Calculated properties

crystal & symmetry & system & functional & remark & result & experiment \\
\hline
hcp lithium & P6$_3$/mmc, no. 194 & shear strain of +1.8% between the [11-20] and [1-100] directions & PBEsol & - & electronic density of states near the Fermi level (within about 0.2 eV) 0.488 states/eV per atom; mean magnitude of the group velocity on the Fermi surface 7.629 10⁵ m/s & - \\
PbMo$_6$Se$_4$S$_4$ & P-1, no. 2 & - & r2SCAN & doubtful: the average over energy may be far from the value at the Fermi level itself, and can even change the other way & electronic density of states near the Fermi level (within about 0.4 eV) 0.445 states/eV per atom & - \\
Ga$_2$Al$_3$As$_4$Bi & R3m, no. 160 & - & SevenNet-0 (machine-learned potential) & - & lowest zone-centre optic mode frequency (negative when imaginary) 32.99 cm-1 & - \\
CuPt-ordered Ga2AsSb & R3m & -1% uniaxial strain along [1-100] & PBE & - & volume 26.7 A^3/atom & - \\
FePt$_3$ & Pm-3m, no. 221 & lattice parameters set to Co$_3$Fe values & PBE & - & total magnetic moment per atom 0.80 μB per atom & unstrained FePt3 (disordered fcc, Fm-3m): saturation moment per atom = 1 μB (disordered by cold working, low temperature) \\
CoMnLa$_2$Si$_2$ & P-4m2, no. 115 & - & MACE-MPA-0 (machine-learned potential) & - & single-crystal elastic constant C44 19.45 GPa; Poisson's ratio (Voigt–Reuss–Hill average) 0.229; longitudinal wave velocity of the polycrystalline aggregate 3.595 km/s; transverse acoustic velocity v$_T$ in polycrystalline form 2.131 km/s; elastic Debye temperature θ$_D$ 256.6 K & - \\
AlGa & C2/m, no. 12 & biaxially strained by +3% in the (001) plane & PBE & - & mean magnitude of the group velocity on the Fermi surface 13.02 10⁵ m/s & - \\
SnSi$_5$ & P-3m1, no. 164 & lattice parameters set to GeSi$_5$ values & PET-OMAD-S (machine-learned potential) & without LO-TO splitting & top zone-centre optical mode 515 cm-1 & - \\
Cu2ZnSnSe4 & I-42m & +1% biaxial strain in the (100) plane & HSEsol & doubtful: it includes the strain energy of another functional's geometry & strain energy per atom 4.912 meV per atom & - \\
ilmenite cadmium metastannate & R-3, no. 148 & biaxially strained by -1.5% in the (0001) plane & HSE06@PBE & - & calculated smallest direct gap 2.838 eV & unstrained CdSnO3 (ilmenite, R-3): band gap = 3.07 eV \\
Al$_3$Ag$_2$Ni & P4/mmm, no. 123 & biaxially strained by +1.5% in the (001) plane & PBEsol & - & volume 14.7 A^3/atom & - \\
molybdenum disulfide & - & 2D form, -0.8% in-plane biaxial strain & PBEsol & - & calculated bandgap energy 1.89 eV & - \\
CdZn4S5 & I-4m2 & - & LDA & - & ΔE$_f$ -0.84 eV per atom & - \\
β-lithium gallate & - & ε_[010] = -1.5%, uniaxial & PBEsol & - & calculated bandgap energy 3.28 eV & unstrained LiGaO2 (Pna21): band gap = 5.2 eV \\
spinel ZnCr2S4 & Fd-3m & - & LDA & - & calculated bandgap energy 0.00 eV & - \\
cubic rubidium selenide & - & pressurized to 2 GPa & SCAN & - & volume 38.9 A^3/atom & Rb2Se (Fm-3m) at ambient pressure: volume = 42.97 Å³/atom (diffraction) \\